Formula; Space group; Case; Functional; Remark; Result; experimental value
cubic Gd-In compound Gd3In; Pm-3m; -; r2SCAN; -; magnetization M 5.83 μB per atom; -
cubic calcium hafnium nitride CaHf3N4; Pm-3m; neutral nitrogen vacancy, N-rich; r2SCAN; -; formation energy E_f 3.96 eV; -
orthorhombic Mn-Os compound Mn3Os13; Amm2; (122) surface plane; r2SCAN; -; surface energy γ 3.02 J/m²; -
Sn3SiO5; P21; -; HSE06; -; magnetization M 0.00 μB per atom; -
hcp Mg; P63/mmc; (10-11) surface plane; r²SCAN+rVV10; -; surface energy γ 0.80 J/m²; Mg (P63/mmc): mean surface energy 0.79 J/m²
monoclinic O4Y2; C2/m; -; r2SCAN; -; "self-trapping energy of the electron polaron 2.85 eV; electron polaron level below the CBM 4.46 eV"; -
cubic ordered Sc0.75Ga0.25N; Pm-3m; -; r²SCAN+rVV10; -; average volume per atom 10.9 Å^3/atom; -
LaMg2; P-62m; -; r²SCAN+rVV10; -; formation energy -0.07 eV/atom; -
triclinic Cu8In7Mg16Se32Ta; P1; -; r²SCAN+rVV10; the magnetic order is undecided; magnetization M 0.03 μB per atom; -
triclinic As7Hg8MoP8; P1; -; r2SCAN; -; calculated band gap 0.63 eV; -
rhombohedral B2Ba2MgO6; R-3m; -; a calculation of Ce³⁺'s light (r²SCAN+U ΔSCF and a learned potential's force constants); -; width of each of the two Ce³⁺ emission bands at 300 K 497 meV; -
tetragonal Sr-Ag-In compound SrAg4In8; I4/mmm; (100) surface plane; r2SCAN; on the SrIn4 side of (100), next to In and Sr; "r²SCAN barrier height ΔE‡ for dissociating adsorbed H2 1.05 eV; DFT-r2SCAN reaction barrier for H2 dissociation starting from the free molecule and clean surface 0.943 eV; r2SCAN energy of H2 fragments coadsorbed on neighboring sites 0.78 eV; r2SCAN transition-state energy for H2 dissociation 0.94 eV"; -
CeCuSi2; Cmcm; -; r2SCAN; -; average volume per atom 18.0 Å^3/atom; -
orthorhombic yttrium copper telluride Y4CuTe3; Cmmm; -; HSE06; -; magnetization M 0.00 μB per atom; -
tetragonal Ag2CdSiTe4; I-42m; -; r2SCAN; -; B_0 45 GPa; -
HgMoN2; P63mc; (10-13) surface; r²SCAN+rVV10; perhaps lowered by a distortion; surface energy γ 1.24 J/m²; -
6H-CSi; -; scandium incorporated on the silicon sublattice; the study of a defect (r²SCAN, along one configuration coordinate); -; "defect luminescence FWHM at 300 K 0.43 eV; Huang-Rhys factor of the defect 4.6"; -
triclinic lithium nickel manganese oxide Li4Ni3Mn3O12; P-1; -; r²SCAN+U; -; formation energy -1.76 eV/atom; -
tetragonal Ta-V compound Ta11V4; P42/mnm; (100) surface plane; r2SCAN; -; surface energy γ 2.87 J/m²; -
orthorhombic Sr-La-Pd compound SrLaPd; Cmcm; -; r²SCAN+rVV10; -; average volume per atom 34.5 Å^3/atom; -
monoclinic tin niobium oxide SnNb2O6; C2/c; -; r²SCAN+rVV10 (on a learned potential's structures, which DFT didn't relax again where its forces were small, with any size correction from that potential's own relaxations); -; migration barrier E_m for 3D O diffusion by the vacancy mechanism 1.79 eV; -
Pb2GeTeSe2; P3m1; (11-20) surface; r2SCAN; on (11−20), next to Ge and Pb; "DFT-r2SCAN reaction barrier for H2 dissociation starting from the free molecule and clean surface 1.135 eV; r2SCAN energy of H2 fragments coadsorbed on neighboring sites 0.97 eV; r2SCAN transition-state energy for H2 dissociation 1.13 eV"; -
triclinic lead tungsten sulfide Pb15WS48; P1; -; r²SCAN+rVV10; -; B_0 19 GPa; -
MgAl2S4; Pnma; -; a hybrid's calculation of manganese's light (HSE06 ΔSCF on r²SCAN+U's structure, scaled to measurement); -; Mn²⁺ emission energy 1.789 eV; -